DFT results

PBEsol+D3(BJ) gives carbon tetrafluoride phase II (under an applied pressure of 2 GPa) a mean electron effective mass of 1.38 m_e.
HSE06 hybrid DFT gives Mn2SbN (P-6m2) (remark: not the ground state) a net magnetic moment of 2.36 μB/atom.
HSE06+D3 gives CCl3F3Si (C2/m, No. 12) (under an applied pressure of 1 GPa) (remark: doubtful: two programs disagree under rVV10) a longest distance from F to its first shell of neighbours of 1.352 Å and a change in volume of -10.30 %.
MEAM (force field) predicts that VCo3 (Pm-3m) has a volume of 11.2 Å³/atom. Experiment gives VCo3 (P6/mmm) a volume of 11.21 Å³/atom (diffraction).
HSE06 hybrid DFT gives Ag2MnSb2Se6 (C2, No. 5) (C2 configuration, 44% heteroatomic pairs) a density of states within about 0.4 eV of the Fermi level of 0.335 states/eV per atom, a spin polarisation near the Fermi level of 34.16 % and a largest spin moment on one atom of 4.394 μB.
MACE-MPA-0 (machine-learned potential) gives Al2BaO6Zr (P4/mmm, No. 123) a bulk modulus of 175 GPa.
PET-MAD-S 1.6 (machine-learned potential) gives C13H6Se12 (P-1, No. 2) (remark: doubtful: it includes the strain energy of another functional's geometry) a formation energy of 0.37 eV/atom.
HSE06 hybrid DFT gives α-AgGaO2 (R-3m) (+1.6% uniaxial strain along [0001], other dimensions held) a mean electron effective mass of 0.34 m_e.
M05 predicts that PbSSe3Zn3 (P3m1, No. 156) (in the PbCd3SSe3 lattice) has a calculated band gap of 2.54 eV.
r2SCAN meta-GGA predicts that Ni2SbZr (P6_3/mmc, No. 194) has a formation energy of -0.59 eV/atom.
r2SCAN meta-GGA predicts that CoMnPtV (Pmmm, No. 47) (remark: doubtful) has a density of states within about 0.2 eV of the Fermi level of 0.552 states/eV per atom, a mean Fermi velocity of 3.598 10⁵ m/s, a spin polarisation near the Fermi level of -79.68 %, a shear modulus (Hill average) of 93.93 GPa, a Young's modulus (Hill average) of 236.2 GPa and a largest spin moment on one atom of 3.513 μB.
BLYP predicts that magnesium orthostannate (P-3m1, No. 164) has a mean electron effective mass of 0.33 m_e.